Computed values

Compound & Space group & Case & Theory & Remark & Result & observed \\
\hline
tetragonal Sr$_{2}$InO$_{3}$H & I4mm & - & DFT-PBEsol & - & lowest zone-center optical phonon frequency (negative if imaginary) -74.27 1/cm; average high-frequency dielectric constant 4.197; direction-averaged n(0) 2.049; birefringence n$_{∥}$ − n$_{⊥}$ relative to the optic axis 0.017 & - \\
rhombohedral magnesium metagermanate (MgGeO$_{3}$) & R32 & constrained to the MgSiO$_{3}$ lattice & B3PW91 & - & theoretical minimum direct band gap 6.417 eV & unstrained MgGeO3 (Pbca): optical gap = 5.68 eV (polycrystal, 295 K, diffuse reflectance) \\
rhombohedral CsO$_{3}$Cl & R3m & - & DFT-PBEsol & - & lowest zone-center optical phonon frequency (negative if imaginary) 71.37 1/cm & - \\
rhombohedral BaTa$_{2}$As$_{2}$O$_{11}$ & R$\bar{3}$m & - & DD-PBE0 & - & theoretical minimum direct band gap 5.498 eV & - \\
B11 TiAg & P4/nmm & under +1.2% shear between [100] and [001] & EAM (force field) & - & lowest zone-center optical phonon frequency (negative if imaginary) 83.87 1/cm & - \\
orthorhombic zinc germanium arsenide (ZnGeAs$_{2}$) & Pna2$_{1}$ & - & DFT-r2SCAN & without LO-TO splitting & highest Γ-point phonon frequency 279 1/cm & ZnGeAs2 (I-42d): highest zone-centre phonon = 276 cm⁻¹ (room-temperature micro-Raman) \\
orthorhombic Sc$_{2}$InAlN$_{4}$ & Cmmm & under biaxial strain of -3% in the (100) plane & DFT-PBEsol & - & total energy per atom referenced to zero strain 30.46 meV/atom; average in-plane stress (tensile positive) -15.38 GPa & - \\
orthorhombic YSc$_{2}$GaN$_{4}$ & Pmm2 & - & DFT (LDA) & - & mean atomic volume 13.9 Å³/atom & - \\
cubic VIr$_{7}$ & Fm$\bar{3}$m & - & SevenNet-0 (machine-learned potential) & - & G$_{VRH}$ 71.78 GPa; polycrystalline Young's modulus (Hill) 199.8 GPa; elastic stiffness c11 362.3 GPa; elastic stiffness c12 281.0 GPa; elastic stiffness c44 105.0 GPa; ν$_{VRH}$ 0.392 & - \\
Sc3Ni2Hg & P4/mmm & - & BLYP & - & mean atomic volume 18.2 Å³/atom & - \\
monoclinic Ga$_{3}$AlSb$_{3}$As & Cm & - & HISS & - & bulk modulus B$_{0}$ 64 GPa & - \\
orthorhombic InS & Pnnm & - & DFT-PBEsol & - & mean atomic volume 23.1 Å³/atom & volume = 23.29 Å³/atom (diffraction) \\
BiSbO4 & Cm & - & DFT (LDA) & doubtful: it includes the strain energy of another functional's geometry & enthalpy of formation -1.56 eV atom⁻¹ & - \\
orthorhombic MgYZn$_{2}$In & F222 & - & rMS-RPBEl & - & mean atomic volume 21.1 Å³/atom & - \\
monoclinic Ba$_{3}$Mg$_{2}$As$_{4}$ & C2/m & - & DFT (LDA) & doubtful: it includes the strain energy of another functional's geometry & enthalpy of formation -1.07 eV atom⁻¹ & - \\
cubic chromium disulfide (CrS$_{2}$) & Pa$\bar{3}$ & - & DFT-HSE06 & - & mean atomic volume 16.0 Å³/atom & - \\